Computed values

According to BEEF-vdW, monoclinic CuF2 in P21/c has a spin moment per Cu atom of 0.64 Bohr magnetons. As measured, CuF2 (P21/c) has an ordered moment of 0.75 μB (for Cu, at 1.9 K, by neutron diffraction, on a powder).

According to revPBE+D3, marcasite-type osmium diantimonide has a unit-cell edge length a of 5.942 Å, a unit-cell parameter b of 6.676 Å and a lattice parameter c of 3.180 Å. Measurements on it find a = 5.912, b = 6.653, c = 3.196 Å (diffraction, on the paper's own axes).

At the DFT (r2SCAN) level, orthorhombic GeS in Pnma shows a cohesive energy per atom of 3.66 eV per atom. When it is measured, the cohesive energy is 715 kJ/mol (heats of formation).

At the DFT (r2SCAN) level, rutile-type iridium(IV) oxide shows a volume of 10.6 Å³/atom. In experiments on it, the volume is 10.68 Å³/atom (diffraction).

According to LAK, antifluorite diberyllium boride has a volume of 8.0 Å³/atom. In the lab, it shows a volume of 8.49 Å³/atom (diffraction).

At the vdW-DF3-opt2 level, rock-salt sodium bromide shows a unit-cell edge length a of 5.921 Å. Experimentally, it has a = 5.977 Å (cubic).

According to r²SCANh, Ru2TiGe in #225 has a volume of 13.6 Å³/atom.

According to LC-ωPBE, CrCl3 (chromic chloride) in #12 (geometry from r2SCAN+U with rVV10 dispersion) has a calculated Eg of 9.33 eV. When it is measured, the optical gap is 3.1 eV (monoclinic layered, optical transmission).